GGA-PBEsol predicts that Nb$_{3}$CN$_{2}$(100) surface [C2/m, #12] (4.7 Å film) has a surface energy of 3.2 J/m2.

As measured, bulk Al3AuLa (I4mm) has a band gap of 0 eV (a metal, no gap). r²SCAN predicts that Al$_{3}$AuLa(100) surface [I4mm, #107] (8.8 Å film) has a computed band gap of 0.0 eV.

LAK predicts that pyrite-type PtSb2 [Pa-3] has a density of states within about 0.4 eV of the Fermi level of 0.114 states/eV per atom.

GGA-PBE predicts that NiPd3 [Pm-3m] has a volume of 14 Å³/atom.

PBE+D3(BJ) gives lead incorporated on the gallium sublattice (site 3 of 3) in ordered In$_{0.25}$Ga$_{0.75}$Se [P3m1, #156] (1 in 12) (remark: doubtful: the moment doesn't fit the electron count, so bands are partly filled on this k-mesh) a net spin moment of the cell of 0.556 μB and a largest spin moment on one atom of 0.075 μB.

r²SCAN predicts that arsenic incorporated on the sulfur sublattice in a sheet of SnTiSSe$_{3}$ (1 in 6) (remark: doubtful) has a work function of 5.4 eV.

LDA gives NbNaO$_{3}$(11$\bar{2}$0) surface [R3c, #161] (8.2 Å film) (remark: doubtful: it includes the strain energy of another functional's geometry) a surface energy of 1.3 J/m2.

HSE06@PBE predicts that Se substituting for Te (site 3 of 3) in BiTe [P-3m1] (16.7% Se) has a computed gap between filled and empty levels of 0.180 eV.

rSCAN predicts that a free-standing 2D crystal of SnHfSe$_{4}$ has a work function of 6.1 eV.

r²SCAN gives antimony incorporated on the titanium sublattice (3-fold site) in Ti$_{2}$BiNaO$_{6}$ [R3, #146] (1 in 8) (remark: doubtful) a substitution energy of 6.9 eV.

GGA-PBE gives a neutral tungsten vacancy defect (site 1 of 2) in RuWN$_{2}$ [P3m1, #156] (32-atom cell, from the pure elements) a formation energy of -0.5 eV.

GGA-PBE predicts that CdZnGeSiO$_{6}$ [R3, #146] (remark: doubtful) has a hole mass (harmonic mean over directions) of 2.510 m_e.